Simulation summary

Li6NCl3 (Fm-3m); the Bethe-Salpeter equation (on r2SCAN's bands); binding energy of the lowest singlet exciton by the Bethe-Salpeter equation: 0.647 eV; height of the first bright exciton above the lowest singlet: 0.000 meV; total oscillator strength of the first bright exciton: 2.01 per nm³
Na₂TiMoO₆ (R3, rhombohedral); HSE06; calculated band gap: 4.8 eV
MgMoTe₂Cl₂ (P3m1, trigonal); rev-vdW-DF2; volume: 24 Å³/atom
copper scandium oxide (P2/c, monoclinic); the learned potential PET-MAD, at its own relaxed structure and not DFT's; volume by a learned potential: 12.18 Å³ per atom; formation energy by a learned potential: -2.631 eV per atom; energy above rivals by a learned potential: 46 meV per atom [measured: CuScO2 (P63/mmc): volume = 12.79 Å³/atom (250 K, diffraction)]